Calculated properties

Task: estimate the DFT (r2SCAN) result for K3IrO5 (C2/m).
Answer: K0 39 GPa

In experiments on BaSi2O5 (Pnma), the volume is 15.05 Å³/atom (diffraction).
Task: estimate the DFT (r2SCAN) result for barium disilicate (BaSi2O5) (Pnma, orthorhombic).
Answer: volume 15.1 Å³/atom

Task: estimate the DFT (r2SCAN) result for B3ReSc2 (Cmcm, orthorhombic).
Answer: E_f -0.59 eV atom⁻¹

Q: What does DFT (r2SCAN) give for the (-131) surface of Na3CdSbO5 (P-1)?
A: The γ_surf is 0.73 J m-2.

Q: What does hybrid DFT (HSE06) give for As16Cd7Tc (I222, orthorhombic)?
A: The computed band gap is 0.92 eV.

Task: estimate the DFT (r2SCAN) result for the (101) surface plane of GaLuO13Sn4Zr (C2/m, monoclinic).
Answer: γ_surf 1.19 J m-2

Q: What does DFT (r2SCAN) give for the (100) surface of CdZnTe2 (P-4m2)?
A: The γ_surf is 0.28 J m-2.

Q: What does r2SCAN+U give for I3InV (Cmcm, orthorhombic)?
A: The shear modulus of elasticity is 11 GPa and the Young's modulus (Y) is 28 GPa.

Task: estimate the DFT (r2SCAN) result for Fe2SiV (Ama2, orthorhombic).
Answer: K0 157 GPa

Q: What does hybrid DFT (HSE06) give for AgGaOS (P21/c, monoclinic)?
A: The net spin moment is 0.00 μB/atom.

Task: estimate the DFT (r2SCAN) result for Al3O6V (R-3, rhombohedral).
Answer: crystallographic density Dx 4.27 g/cm3, ΔE vs. competing phases 18 meV/atom and atomisation energy per atom 6.38 eV atom⁻¹

Q: What does DFT (r2SCAN) give for Nb4MoO13 (P1)?
A: The computed band gap is 2.08 eV.

Task: estimate the r2SCAN+U result for manganese pyroarsenate (Mn2As2O7) (C2/c, monoclinic).
Answer: largest local moment 4.23 μB, magnetization 0.00 T and magnetic energy difference ΔE = E_other − EFM (lowest-energy other order) -5 meV per magnetic atom

Task: estimate the DFT (r2SCAN) result for the (30-31) surface plane of Ag8Ba3Pt7 (P-62m, hexagonal).
Answer: γ_surf 1.06 J m-2

Q: What does DFT (r2SCAN) give for B4Mn3 (Immm, orthorhombic)?
A: The weighted surface energy of the Wulff shape is 2.32 J m-2, the equilibrium crystal shape (ECS) flatness is 1.04, the elongation of the crystal's equilibrium form is 1, the sphericity of the Wulff shape is 0.91 and the formation energy of a 5-nanometer particle is -0.239 eV atom⁻¹.

Q: What does r2SCAN+rVV10 give for GaAl3Te6 (P1)?
A: The crystallographic density Dx is 4.81 g/cm3, the ΔE vs. competing phases is 2 meV/atom and the atomisation energy per atom is 3.42 eV atom⁻¹.

Task: estimate the r2SCAN+rVV10 result for O3Sr4 (Pm-3m, cubic).
Answer: E_f -2.49 eV atom⁻¹

Task: estimate the r2SCAN+U result for Sr2NiIrO6 (P21/c).
Answer: largest local moment 1.70 μB, magnetization 0.00 T and magnetic energy difference ΔE = E_other − EFM (lowest-energy other order) -15 meV per magnetic atom

Task: estimate the r2SCAN+rVV10 result for Ba2In2Se5 (Pna21, orthorhombic).
Answer: E_f -1.48 eV atom⁻¹

Q: What does r2SCAN+rVV10 give for the (0001) surface of LiNbSeS (P63mc) (remark: may be polar)?
A: The γ_surf is 0.75 J m-2.

Task: estimate the DFT (r2SCAN) result for AgCeCu4 (F-43m, cubic).
Answer: volume 15.4 Å³/atom

Task: estimate the DFT (r2SCAN) result for La4O5Te (P-3m1, trigonal).
Answer: shear modulus of elasticity 42 GPa and Young's modulus (Y) 112 GPa

Task: estimate the r2SCAN+rVV10 result for the (112) surface plane of chalcopyrite-type CuN2P (remark: may be polar).
Answer: γ_surf 1.89 J m-2

As measured, Fe2MnSi (Fm-3m) has a saturation moment per atom of 0.55 μB (polycrystal, 3 K, vibrating sample magnetometry).
Task: estimate the OFR2 result for Fe2MnSi (Fm-3m).
Answer: net spin moment 0.00 μB/atom